Calculated properties

Q: What does HSE06@PBE give for a (010) slab of YNbO4 in No. 44 (6.6 Å thick film)?
A: The calculated smallest direct gap is 5.615 eV.
When bulk YNbO4 (C2/c) is measured, the band gap is 4.4 eV (transmittance).

Q: What does PBEsol give for ordered Ta0.5Nb0.5P in No. 25 (remark: doubtful)?
A: The density of states within about 0.2 eV of the Fermi level is 0.110 states/eV per atom.

Q: What does r2SCAN give for F_O (4-fold site) in HfO2 in No. 61 (substitution level 1/32)?
A: The lattice constant a is 5.160 Å, the lattice constant b is 5.318 Å, the lattice constant c is 10.15 Å, the mean distance from the doped site to its 4 nearest neighbours is 2.310 Å and the change in volume per atom is 0.536 %.

Task: estimate the PBE result for a (110) slab of Ti3NbN4 in No. 123 (4.3 Å thick film).
Answer: surface energy 1.22 J/m2

Q: What does r2SCAN give for Si2CGe in Pmc21 (remark: doubtful: it includes the strain energy of another functional's geometry)?
A: The formation energy is 0.17 eV/atom.

Task: estimate the PBE result for a (001) slab of naquite (FeSi) (4.5 Å thick film) (remark: doubtful).
Answer: surface energy 2.04 J/m2

Task: estimate the r2SCAN result for Va_Te[0] (site 4 of 6) in Be2ZnCd3Te6 in No. 1 (periodic cell with 36 atoms).
Answer: calculated widest gap near the Fermi level 1.884 eV and calculated gap between filled and empty levels 1.884 eV

Task: estimate the rSCAN result for WTi3Se5Te2S in No. 156.
Answer: density of states within about 0.4 eV of the Fermi level 0.412 states/eV per atom

Q: What does SCAN give for NbSi2C3 in No. 119?
A: The density of states within about 0.4 eV of the Fermi level is 0.374 states/eV per atom.

Task: estimate the rSCAN result for Ti_Nb in TaNb2C3 in No. 164 (substitution level 1/8).
Answer: density of states within about 0.4 eV of the Fermi level 0.335 states/eV per atom

Q: What does LDA give for Si_i[0] in diamond cubic Si (periodic cell with 54 atoms) (remark: doubtful)?
A: The net spin moment of the cell is 0.001 μB.

Q: What does WC give for NbMoCo2Si2 in No. 31?
A: The calculated band gap is 0.00 eV.

Task: estimate the PBE result for a (10-10) slab of Ti3CN2 in No. 164 (7.9 Å thick film).
Answer: surface energy 2.94 J/m2

Task: estimate the PBE result for a (110) slab of zinc-blende CuBr (6.1 Å thick film).
Answer: surface energy -0.05 J/m2

Task: estimate the PBEsol result for a (10-10) slab of NiAs-type SnCu (14.2 Å thick film).
Answer: mean distance to the nearest neighbour 2.564 Å, distance between the film's outermost nuclei 12.69 Å and shortest distance between two atoms 2.465 Å

Task: estimate the PBEsol result for C_N in Zr2N in No. 136 (substitution level 1/8).
Answer: density of states within about 0.4 eV of the Fermi level 0.527 states/eV per atom